Simulation summary

* SnSi3 (P3m1), (11-20) surface, 8.0 Å film, hydrogen-capped: PBE EA 3.22 eV
* Ta2NbCo9 (P-3m1): PBE near-Fermi-level density of states (DOS, window half-width ≈ 0.4 eV) 1.084 states/eV per atom
* ordered Ta0.6Nb0.4Si (Immm, #71): optB88-vdW mean atomic volume 17.2 Å³/atom
* NiZn, (110)-oriented slab, about 8 Å thick, with Mn for the outermost Zn: BLYP magnetization M 1.14 μ_B/atom
* TaMoN2 (P-3m1): PBE B_0 337 GPa
* wurtzite aluminum arsenide (P63mc, #186), Si substitutional on Al (Si_Al), 4.17% Si: HSE06 calculated largest E_g near the Fermi energy 1.631 eV, calculated HOMO-LUMO energy gap ΔE_HL 0.055 eV, net spin magnetic moment per cell 1 Bohr magnetons, highest spin moment of any atom 0.105 Bohr magnetons [experimental value: undoped AlAs (F-43m): band gap 2.17 eV (298 K)]
* Hf2Zr2Se5S3, sheet: BLYP (remark: doubtful: it includes the strain energy of another functional's geometry) mixing enthalpy ΔH_mix with respect to HfZrSe4 and HfZrS4 in the same 2D structure 1.851 meV per atom
* MgCdZnO3 (Cm), (010) surface, 6.6 Å film: r2SCAN+D3(BJ) valence band maximum below the vacuum level 5.89 eV
* NaNO2 (Imm2): PBEsol mean atomic volume 13.3 Å³/atom [experimental value: volume 13.92 Å³/atom (diffraction)]
* Cu (Fm-3m): vdW-DF-cx mean atomic volume 11.4 Å³/atom [experimental value: volume 11.81 Å³/atom (diffraction)]
* ZrSnS4 (P2/m, #10): HSE06 calculated bandgap energy 0.49 eV
* Hf2Ge (I4/mcm): PBEsol cell length a 6.548 Å, c-axis length 5.241 Å [experimental value: a = 6.595 Å (polycrystal, powder X-ray diffraction)]